Computed values

Co2S3 (space group Pbcn)
functional: PBE
volume per atom: 13.6 Å3/atom

RbRh(SO₄)₂ (space group C2/m)
functional: r2SCAN+rVV10
volume per atom: 13.7 Å3/atom

MgB₄ (space group Pnma)
functional: PBE
volume per atom: 8.9 Å3/atom
expt.: volume = 9.04 Å³/atom (diffraction)

TmAgTe₂ (space group P3m1)
functional: r2SCAN+rVV10
volume per atom: 30.7 Å3/atom

AcMn2Ge2 (space group I4/mmm)
functional: r2SCAN
volume per atom: 21.0 Å3/atom

Ta₃Re₃BeSi₂ (space group P-62m)
functional: r2SCAN
volume per atom: 14.2 Å3/atom

La₃Pt₃Bi₄ (space group I-43d)
functional: PBE
volume per atom: 27.1 Å3/atom

CdCN2 (space group R-3m)
functional: HSEsol
volume per atom: 12.9 Å3/atom
expt.: volume = 13.10 Å³/atom (diffraction)